Calculated properties

According to HSE06 hybrid DFT, Zr3Ti5Si8 [Pm] has a calculated E_g of 0.00 eV.
According to HSE06 hybrid DFT, CaCr2O5 [P21/m, No. 11] (lattice parameters set to SrCr2O5 values) (remark: doubtful) has a calculated E_g of 2.26 eV.
At the HSE06 hybrid DFT level, Nb8Cu [I4/mmm, No. 139] shows a calculated E_g of 0.00 eV.
At the PBE0@PBE level, PbSb2O6 [P-31m, No. 162] (-4.5% biaxial strain in (0001), no Poisson relaxation) shows a calculated E_g of 4.30 eV. As measured, unstrained PbSb2O6 (P-31m) has a band gap of 3.54 eV (powder, UV-vis diffuse reflectance).
According to evGW0@r²SCAN, Rb3K2AgSb2 [R-3m, No. 166] has a calculated E_g of 1.87 eV.
At the DFT-LDA level, InBrI2 [P-1, No. 2] (at 4 GPa) shows a calculated E_g of 0.59 eV.
At the HSE06 hybrid DFT level, Y2Mn2Ga2B [C2/m, No. 12] (+1% biaxial strain in (100), no Poisson relaxation) shows a calculated E_g of 0.00 eV.
According to DFT (PBEsol), In6AlAs6P [R3m, No. 160] (-3% biaxial strain in (0001), no Poisson relaxation) (remark: doubtful: the gap is so narrow that the bands may be crossed or inverted) has a calculated E_g of 0.08 eV.
At the r²SCAN+rVV10 level, C22H19NOSe [P1, No. 1] shows a calculated E_g of 2.29 eV.
At the HSE06 hybrid DFT level, IrSbP [P21/c] shows a calculated E_g of 1.51 eV.
According to r²SCAN+rVV10, tetragonal SrCuO2 (at 8 GPa) has a calculated E_g of 0.00 eV. Experimentally, SrCuO2 (phase not stated) at ambient pressure has an optical gap of 1.8 eV (charge-transfer gap).
At the HSE06 hybrid DFT level, W5Co [Cmmm, No. 65] (uniaxial strain ∥ [100]: -1.5%) shows a calculated E_g of 0.00 eV.